Computed values

When LaPTe in No. 65 is calculated with HSE06 hybrid DFT, the volume is 28 Å³ per atom.
We ran r2SCAN meta-GGA on BiMnLi in No. 129 and found that its density is 6.72 g/cm³, its energy above competing phases is -47 meV/atom and its cohesive energy is 2.71 eV/atom.
We ran r²SCAN+rVV10 on PaO$_2$Cl in No. 63 and found that its formation energy is -3.4 eV per atom.
We ran r2SCAN meta-GGA on VSc$_3$H$_{11}$ in No. 123 and found that its volume is 7 Å³ per atom.
We ran DFT (PBE) on TaTlCl$_6$ in No. 216 and found that its magnetic moment is 0.0 μB per atom.
We ran r2SCAN meta-GGA on V$_2$MgK$_2$O$_7$ in No. 136 and found that its magnetic moment is 0.0 μB per atom.
When DyLi$_5$S$_4$ in No. 160 is calculated with a learned potential, on a structure that the potential relaxed and DFT didn't, the volume by a learned potential, on a structure that it relaxed and DFT didn't is 17.94 Å³ per atom, the formation energy by a learned potential, on a structure that it relaxed and DFT didn't is -1.738 eV per atom and the energy above rivals by a learned potential, on a structure that it relaxed and DFT didn't is 45 meV per atom.
When NaCs$_2$SbBr$_6$ in No. 225 is calculated with r²SCAN+rVV10, the volume is 36 Å³ per atom.
When Ru$_2$V$_4$N in No. 227 is calculated with DFT (PBEsol), the density is 8.27 g/cm³ and the states at Fermi level is 0.97 per eV per atom.
We ran r²SCAN+rVV10 on Li$_5$Ho$_3$C$_7$N$_{14}$ in No. 12 (remark: 4f moments left out) and found that its magnetic moment is 0.0 μB per atom.
When ULi$_3$N$_3$ in No. 162 is calculated with DFT (PBE), the volume is 12 Å³ per atom.
When Zn$_2$Na$_2$TeO$_6$ in No. 20 is calculated with r2SCAN meta-GGA, the density is 4.98 g/cm³, the energy above competing phases is 10 meV/atom and the cohesive energy is 3.81 eV/atom.
We ran r²SCAN+U on Mo$_3$Cr$_8$Li$_5$O$_{19}$ in No. 1 and found that its density is 5.01 g/cm³ and its energy above competing phases is 64 meV/atom.
When CrNiS$_2$ in No. 164 is calculated with r2SCAN meta-GGA, the largest atomic moment is 3.00 μB, the magnetisation is 0.40 T, the size of the spin polarisation at Fermi level is 100 % and the lead of parallel spins over the best other order is 74 meV per magnetic atom.
When Li2CoGe in F-43m is calculated with r2SCAN meta-GGA, the formation energy is -0.2 eV per atom.
We ran r²SCAN+U on AgMnF3 in P6_3/mmc, no. 194 and found that its volume is 15 Å³ per atom.
When LiBi in P4/mmm is calculated with r2SCAN meta-GGA, the volume is 24 Å³ per atom.
When LiClO$_4$ in No. 63 (species: O2, start: crystal) is calculated with r2SCAN meta-GGA (remark: the crystal is unstable), the energy to give off O2 is -0.14 eV per molecule.
We ran HSE06 hybrid DFT on PbHgCs$_2$ in No. 63 and found that its magnetic moment is 0.0 μB per atom.
When Co$_9$P in No. 12 is calculated with r2SCAN meta-GGA, the formation energy is 0.0 eV per atom.
We ran r2SCAN meta-GGA on SnCoZnSe$_4$ in No. 121 and found that its largest atomic moment is 2.27 μB, its magnetisation is 0.00 T and its lead of parallel spins over the best other order is -116 meV per magnetic atom.
When Mn$_2$Lu$_2$O$_5$ in No. 63 is calculated with r²SCAN+U, the calculated band gap is 3.0 eV.
We ran HSE06 hybrid DFT on BaPtF6 in R-3 and found that its calculated least direct gap is 4.95 eV.
We ran r2SCAN meta-GGA on In$_5$KS$_8$ in No. 12 and found that its formation energy is -0.9 eV per atom.
When SiP$_2$O$_7$ in No. 176 is calculated with DFT (PBE), the volume is 12 Å³ per atom. As measured, SiP2O7 (P21/c) has a volume of 10.88 Å³/atom (diffraction).
When Li2ZrS3 in C2/m is calculated with r²SCAN+D3, the density is 3.17 g/cm³ and the energy above competing phases is -81 meV/atom.
We ran r2SCAN meta-GGA on CaPt2Al in R-3m and found that its volume is 20 Å³ per atom.
When NiRbBr$_3$ in No. 194 is calculated with DFT (PBE), the density is 4.20 g/cm³, the energy above competing phases is -1 meV/atom and the cohesive energy is 2.88 eV/atom.
When PbSb2O6-type CaSb$_2$O$_6$ in No. 162 is calculated with r2SCAN meta-GGA, the magnetic moment is 0.0 μB per atom.
We ran r²SCAN linear response, Monte Carlo on FeNaO$_2$ in No. 33 (transition: Néel) and found that its Néel temperature by linear response is 923 K. When it is measured, the Néel temperature is 723 K (β, orthorhombic).
We ran r2SCAN meta-GGA on AlCe in No. 221 and found that its density is 5.38 g/cm³ and its states at Fermi level is 0.20 per eV per atom. In experiments on AlCe (rhombic, Cmcm), the density is 5.411 g/cm³ (X-ray density).
When Pd$_5$FeMn$_2$As in No. 119 is calculated with r2SCAN meta-GGA, the formation energy is -0.3 eV per atom.